Simulation summary

compound, space group, measured, theory, volume per atom [Å^3/atom]
hexagonal ZrMn6Ga2Sn4, P6/mmm, -, r2SCAN meta-GGA, 18
SmNiO3, Pnma, volume = 10.96 Å³/atom (diffraction), r2SCAN meta-GGA, 11
trigonal LaIr2O6, P-31m, -, r2SCAN meta-GGA, 14
SrZrN2, I41/amd, -, r2SCAN meta-GGA, 15